First-principles data

Within optB86b-vdW, 1T-manganese diselenide (P-3m1) is found to have an average volume per atom of 19.9 Å³/atom. As measured, MnSe2 (Pa-3) has a volume of 22.02 Å³/atom (diffraction). double perovskite MgLa₂GeO₆ (+3% uniaxial deformation along [11-20]) was studied in MS-PBEl, where its theoretical bandgap energy equals 4.48 eV. tetragonal MgTi₂Ir₃ (P4/mmm) was studied in r2SCAN, where its E_form equals -0.86 eV per atom. Within PBEsol, rhombohedral BaSrTe₂ (R-3m) is found to have a static relative permittivity of 12.2. Within LDA, trigonal In₃Ga₅Se₅S₃ (P3m1) (-0.75% (0001) biaxial strain) is found to have a strain energy of 0.913 meV atom⁻¹ and a mean biaxial stress (tension positive) of -0.836 GPa. Within PBEsol, tetragonal Mg₂SSe (P-4m2) (+2.4% uniaxial deformation along [001]) is found to have a theoretical bandgap energy of 2.64 eV. Within r2SCAN, tetragonal Hf₄RhIn (P4/mmm) (+2.4% (001) biaxial strain) (remark: doubtful) is found to have a strain energy of 8.808 meV atom⁻¹. orthorhombic AgSn₂Te₃ (Immm) (+3% uniaxial deformation along [010]) was studied in PET-MAD-S 1.6 (machine-learned potential), where its strain energy equals 5.895 meV atom⁻¹ and its uniaxial tensile stress (negative in compression) equals 1.982 GPa. beta-Ga2O3 (C2/m) (-1.6% uniaxial strain along [100]) was studied in PBEsol, where its average volume per atom equals 10.5 Å³/atom. In the lab, unstrained Ga2O3 (C2/m) shows a volume of 10.44 Å³/atom (273 K, diffraction). Within vdW-DF2, K2PtF6 (Fm-3m) is found to have a hole conductivity effective mass (directional harmonic mean) of 4.787 m0, a G_Hill of 11.29 GPa, a polycrystalline Young's modulus (Hill) of 29.88 GPa, an elastic constant C11 of 43.83 GPa and an elastic constant C12 of 20.51 GPa. CdCl2 (P42/mnm) was studied in PBEsol, where its min. optical phonon freq. at Γ (imag. as negative) equals -31.59 cm-1. rhombohedral ZnInAsSe (R3m) (+0.5% (0001) biaxial strain) was studied in ωB97X (remark: doubtful: the run may have ended in a false, metastable or unconverged electronic or spin state), where its theoretical bandgap energy equals 5.08 eV. rhombohedral Ga₂Al₅P₄Sb₃ (R3m) was studied in SevenNet-l3i5 (machine-learned potential), where its K0 equals 62 GPa. Within r2SCAN, trigonal SrMgCu₂Hg₂ (P-3m1) is found to have a volumetric mass density of 8.196 g/cm³, an average nearest-neighbor distance ⟨dNN⟩ of 2.798 Å, a lattice constant a of 4.523 Å, a c-axis lattice parameter of 7.322 Å and a mean bond length between the Hg site and its 7 nearest neighbours of 2.808 Å. Within optB88-vdW, tetragonal ZnYSn₂ (I4/mmm) is found to have a density of states within about 0.2 eV of the Fermi energy of 0.396 states/eV per atom and a mean Fermi velocity ⟨vF⟩ of 8.229 10⁵ m/s. Within optPBE-vdW, orthorhombic PtCu₃ (Cmmm) is found to have a density of states within about 0.2 eV of the Fermi energy of 0.333 states/eV per atom and a mean Fermi velocity ⟨vF⟩ of 7.065 10⁵ m/s. trigonal Mg₂Y₃In (P-3m1) was studied in MACE-MPA-0 (machine-learned potential), where its E_form equals -0.28 eV per atom. Within PBEsol, SnGeSSe (R3m) (at 1.5 GPa) is found to have an average volume per atom of 22.1 Å³/atom. Within HSE06, rhombohedral Mg₂Zn₃Se₄Te (R3m) (uniaxially strained by -3.6% along [1-100], zero transverse strain) is found to have a min. optical phonon freq. at Γ (imag. as negative) of 26.10 cm-1. Within r2SCAN, monoclinic Nb₄CuAgAl₆ (C2/m) is found to have an average volume per atom of 16.0 Å³/atom. trigonal TaTi₃S₄Se₄ (P3m1) (fixed TaMo₃S₄Se₄ cell) was studied in rVV10, where its theoretical bandgap energy equals 0.00 eV. Within r2SCAN, orthorhombic Sr₂OBr₂ (Ibam) is found to have an average electron effective mass of 0.35 m0. Within PBEsol, tetragonal Sr₂AlO₃H (I4mm) (+3% (110) biaxial strain) is found to have a min. optical phonon freq. at Γ (imag. as negative) of 108.1 cm-1, an average ε∞ of 3.853 and a direction-averaged n(0) of 1.963. tetragonal InGaSbN (P4/nmm) was studied in r2SCAN, where its volumetric mass density equals 6.570 g/cm³, its average nearest-neighbor distance ⟨dNN⟩ equals 2.341 Å, its lattice constant a equals 5.034 Å, its c-axis lattice parameter equals 6.389 Å and its mean bond length between the N site and its 10 nearest neighbours equals 3.040 Å.